Calculated properties

[HSE03] double perovskite Ba₂CoMoO₆, at a pressure of 10 GPa: largest spin moment on one atom = 2.725 μB [experiment: Ba2CoMoO6 (Fm-3m) at ambient pressure: ordered moment 2 μB (for Co, 4 K, neutron diffraction)]